Calculated properties

## Pu2O2S [#164]
GGA-PBEsol results
magnetic moment: 2.00 μB per atom

## Y-Co-Zn compound Y2CoZn [#123]
DFT-LDA results
magnetic moment: 0.00 μB per atom

## Fe-Pt compound Fe8Pt [#139], (1 0 0) surface, film 17.1 angstroms in thickness
r²SCAN results
magnetic moment: 2.51 μB per atom

## InCrO2 (indium chromium oxide) [#166]
r²SCAN results
magnetic moment: 0.75 μB per atom

## CuBa2P2O8 [#12], (0 0 1) surface, film 19.8 angstroms in thickness
vdW-DF-cx results
remark: not the ground state
magnetic moment: 0.02 μB per atom

## Ru-Ir-Co compound RuIrCo4 [#38], (0 1 0) surface, film 7.8 angstroms in thickness
HSE results
remark: doubtful: the cells may be in different spin or electronic states, so their differences needn't come from the stated change
magnetic moment: 1.53 μB per atom

## Fe-Pt-Pd compound Fe4Pt2Pd3 [#12], (0 0 1) surface, film 15.3 angstroms in thickness
r²SCAN+rVV10 results
magnetic moment: 1.63 μB per atom

## VO2 (vanadium oxide) [#61]
HSE12s results
magnetic moment: 0.33 μB per atom

## KCrS2 (potassium chromium sulfide) [#164], (10-10) surface, film 6.2 angstroms in thickness
r²SCAN results
magnetic moment: 0.75 μB per atom

## NaTmS2 (sodium thulium sulfide) [#166], (11-20) surface, film 3.9 angstroms in thickness
HSE results
magnetic moment: 0.50 μB per atom

## Sr2CoCuP2 (strontium cobalt copper phosphide) [#187], (11-20) surface, film 7.8 angstroms in thickness
MS1 results
magnetic moment: 0.33 μB per atom

## Hf-Au-Cu compound Hf2Au3Cu, (110)-cut slab, t ≈ 7 Å, outermost Au atoms replaced with Hg
HSE results
remark: doubtful: the run may have ended in a false, metastable or unconverged electronic or spin state
magnetic moment: 0.02 μB per atom

## CrNiP (chromium nickel phosphide) [#62]
GGA-PBEsol results
remark: not the ground state
magnetic moment: 0.42 μB per atom
experimental value: net moment 0.272 μB/atom (with 9.7% by weight of a second CrNiP phase, at 4.2 K, from an Arrott plot of magnetisation, on a polycrystal)

## HoFe3C2 (holmium iron carbide) [#191]
HSE results
magnetic moment: 1.13 μB per atom

## Co3Ni [R-3m]
OFR2 results
magnetic moment: 1.43 μB per atom

## Ca2RhF8 (calcium rhodium fluoride) [#12]
GGA-PBEsol results
magnetic moment: 0.09 μB per atom